Calculated properties

r²SCAN+rVV10 run on Ag₃GeTe₄ in I4̄2m finished: permittivity at 633 nm (ε1) = 2.9, permittivity at 633 nm (ε2) = 5.2
HSE06 run on NaSn₂F₅ in P4₂/nbc finished: calculated least direct gap = 4.47 eV, calculated band gap with spin-orbit coupling = 4.46 eV, calculated least direct gap with spin-orbit coupling = 4.46 eV
r2SCAN run on K₂MoO₃S in C2/m finished: bulk over shear modulus = 3.55, longitudinal sound speed = 3.48 km/s, transverse sound speed = 1.58 km/s, mean sound speed = 1.78 km/s, Debye temperature = 193 K, minimum lattice thermal conductivity = 0.49 W/(m K)
r2SCAN run on BaCa4Mg5 in P4/mmm finished: interband ε2 (3 eV) = 5.0, interband ε2 (5 eV) = 2.0
r2SCAN run on Sc₄InSbO in Cmcm finished: mean Bader basin volume (Sc) = 12.6 Å³, mean Bader basin volume (In) = 39.0 Å³, mean Bader basin volume (Sb) = 39.5 Å³, mean Bader basin volume (O) = 12.4 Å³
r²SCAN+rVV10 run on K2LaPaSe4 in P2/m finished: magnetisation = 0.094 T, spin polarisation at Fermi level = 79 %
r2SCAN run on TlSr(CO3)2 in C2/c finished: mean Bader basin volume (Tl) = 22.1 Å³, mean Bader basin volume (Sr) = 17.0 Å³, mean Bader basin volume (C) = 3.4 Å³, mean Bader basin volume (O) = 15.5 Å³
r2SCAN run on BaWO4 in I41/amd finished: gap slope with pressure = -2.0 meV/GPa, calculated gap slope with log volume = 0.11 eV, calculated least direct gap slope with log volume = -0.44 eV, hydrostatic bulk modulus = 56.6 GPa; vs expt.: BaWO4 (scheelite, I41/a): pressure slope of the gap 8.9 meV/GPa (direct gap), bulk modulus 57 GPa (powder x-ray diffraction under pressure)
r2SCAN run on Ba2CeCu2S5 in C2/m finished: elastic constant (C46) = 4.1 GPa
r²SCAN+U run on La₃NpO₇ in P1̄ finished: energy of formation = -3.7 eV/atom
r2SCAN run on La₂Ag₂Al in C2/m finished: electrons per atom (filled shells, Al 3p) = 2.4, band centre from the Fermi level (filled shells, Al 3p) = -1.90 eV
r2SCAN run on HfTi4Cu in P4/mmm finished: states at the Fermi level per eV per atom of its element (Hf 5d) = 1.18, states at the Fermi level per eV per atom of its element (Ti 3d) = 0.83, states at the Fermi level per eV per atom of its element (Cu 3d) = 0.087
r2SCAN run on C40 TaGe₂ finished: reflectance (450 nm) = 56 %, reflectance (550 nm) = 58 %, reflectance (633 nm) = 55 %, reflectance (650 nm) = 53 %
r2SCAN run on K2Al2O(PO4)2 in P-1 finished: mean Bader basin volume (K) = 21.1 Å³, mean Bader basin volume (Al) = 3.5 Å³, mean Bader basin volume (P) = 2.8 Å³, mean Bader basin volume (O) = 18.1 Å³
r²SCAN+rVV10 run on La₈GeTe₄S₃ in R3̄m finished: field gradient Vzz (Ge) = 0.61 ×10²¹ V/m², field gradient's asymmetry (Ge) = 0.00, quadrupole coupling size (Ge) = 2.89 MHz, highest NQR line (Ge) = 0.481 MHz, field gradient Vzz (S) = 0.49 ×10²¹ V/m², field gradient's asymmetry (S) = 0.99
r²SCAN+rVV10 run on C13H14O2 in P21 finished: mean Bader basin volume (C) = 9.6 Å³, mean Bader basin volume (H) = 6.5 Å³, mean Bader basin volume (O) = 16.3 Å³